formula; symmetry; system; theory; remark; result; experiment
HfSn4S8Se2; P3m1; -; PET-MAD-S 1.6+D3(BJ) (machine-learned potential); -; "G_VRH 21.48 GPa; Young's modulus E in the Hill approximation 53.97 GPa; elastic constant C11 126.6 GPa; elastic constant C12 39.13 GPa; elastic constant C13 11.58 GPa; elastic constant C33 33.06 GPa"; -
Sn2GeSi; R3m; -; PBEsol; -; cell volume per atom 28 Å^3/atom; -
ZrSnS3Se; No. 156; -; r2SCAN+D3(BJ); -; computed bandgap 0.8 eV; -
Ga6N5As; No. 156; -; MACE-MPA-0 (machine-learned potential); -; elastic constant C44 44.40 GPa; -
W2Mo2S3Se5; No. 156; -; HSE03; -; computed smallest direct gap 1.247 eV; -
Ga5AlP6; No. 21; -; PET-OMat-S (machine-learned potential); -; formation energy per atom -0.5 eV per atom; -
RuCoNiSi6; No. 156; +1% strain applied along the [11-20] axis; PBE; -; strain averaged over the two transverse directions -0.333 %; -
AgGaO2; No. 122; -; PBEsol; -; "a 5.056 Å; unit cell dimension c 8.379 Å; calculated density 6.498 g/cm3; mean nearest-neighbour (NN) spacing 1.974 Å; shortest Ag–X distance (X any atom) 2.345 Å"; -
chalcopyrite CdGeP2; I-42d; -; r2SCAN; -; computed smallest direct gap 1.237 eV; band gap = 1.8 eV
Ge2SbGaTe5; No. 156; -; rVV10; -; formation energy per atom -0.1 eV per atom; -
LiMn3Fe2O8; No. 160; pressure: 1.5 GPa; PBEsol; -; "electronic density of states near the Fermi level (within about 0.4 eV) 0.522 states/eV per atom; spin polarisation in the vicinity of the Fermi level -94.95 %; maximum local spin moment 3.400 μB"; -
MgZnO2; Cm; at 12 GPa; r2SCAN; -; computed bandgap 2.7 eV; Mg0.5Zn0.5O (alloy): band gap = 4.5 eV (film)
Si; No. 12; -; LDA; -; "polycrystalline transverse sound velocity 4.956 km/s; Debye temperature derived from elastic moduli 599.4 K"; Si (Fd-3m): transverse speed of sound = 5.35 km/s (298 K, isotropic average from elastic moduli), Debye temperature = 645 K (compiled low-temperature limit)
HfRhGe; No. 189; pressure: 6 GPa; r2SCAN; -; cell volume per atom 16 Å^3/atom; -
MnFe3Pt2Pd2; No. 47; -; LAK; doubtful: it includes the strain energy of another functional's geometry; formation energy per atom -0.2 eV per atom; -
Ga3B3N5As; No. 156; -; PBE+D3(BJ); doubtful; electronic density of states near the Fermi level (within about 0.4 eV) 0.113 states/eV per atom; -
GeSiO4; No. 150; -; r2SCAN; -; "a 5.105 Å; unit cell dimension c 8.888 Å; calculated density 2.727 g/cm3; mean nearest-neighbour (NN) spacing 1.659 Å; minimum first-shell distance around O 1.604 Å; longest O–neighbour distance in the first coordination sphere 1.743 Å"; -
W3ReS6Se2; No. 156; -; PBE+D3(BJ); -; "calculated density 8.380 g/cm3; mean nearest-neighbour (NN) spacing 2.426 Å; a 3.197 Å; unit cell dimension c 24.36 Å; mean Re-site bond distance (CN = 6) 2.389 Å"; -
MgGePBi; R3m; +0.8% uniaxial strain along [1-100]; PBE+D3(BJ); -; Fermi velocity averaged over the Fermi surface 7.504 10⁵ m/s; -
LaCeH6; No. 166; +1.5% (11-20) biaxial strain; PBE; -; "unit cell dimension c 19.38 Å; calculated density 5.556 g/cm3; mean nearest-neighbour (NN) spacing 2.378 Å; minimum first-shell distance around Ce 2.379 Å; longest Ce–neighbour distance in the first coordination sphere 2.404 Å; out-of-plane strain normal to (11-20) -0.653 %"; -
Hg2Cd2S3Se; No. 156; -; Stillinger-Weber (force field); -; lowest ω_opt(Γ) (< 0 if imaginary) 43.04 cm-1; -
MgIn3; No. 221; lattice parameters set to NaIn3 values; PBEsol; -; bulk elastic modulus 40 GPa; -
GaAlPAs; P3m1; +0.5% biaxial strain in the (0001) plane; PBEsol; -; computed bandgap 1.1 eV; -
Ba2TaRuO6; No. 123; -3% strain applied along the [100] axis; PBEsol; -; computed bandgap 0.0 eV; -
Y2InGaO6; No. 187; -; MACE-MPA-0 (machine-learned potential); -; elastic constant C44 85.35 GPa; -
Cr2S3; R-3; -; AM05; -; magnetic moment per atom 0.0 μB per atom; -
TaVS2; No. 166; -; TPSS; -; "electronic density of states near the Fermi level (within about 0.2 eV) 0.906 states/eV per atom; Fermi velocity averaged over the Fermi surface 3.447 10⁵ m/s; spin polarisation in the vicinity of the Fermi level 3.34 %; maximum local spin moment 0.655 μB"; -
AlBN2; No. 156; -; HSE06; -; computed bandgap 5.3 eV; -
InGa2NAs2; No. 156; -; PBE; -; "calculated density 5.414 g/cm3; mean nearest-neighbour (NN) spacing 2.322 Å; a 3.892 Å; unit cell dimension c 9.775 Å; mean N-site bond distance (CN = 4) 2.265 Å"; -
SnGeSiN4; Pm; -1% biaxial strain in the (001) plane; PET-OMAD-S (machine-learned potential); -; "strain energy 2.347 meV atom⁻¹; mean in-plane stress σ_∥ (positive = tensile) -2.888 GPa"; -
rock-salt CaS; Fm-3m; +1.2% biaxial strain in the (111) plane; PBE; -; "lowest ω_opt(Γ) (< 0 if imaginary) 206.1 cm-1; ⟨ε_∞⟩ 4.959; static refractive index n(0) averaged over directions 2.227; refractive index difference n_e − n_o -0.009"; -
L10 NiCu; P4/mmm; -; PBE; doubtful; electronic density of states near the Fermi level (within about 0.2 eV) 1.216 states/eV per atom; -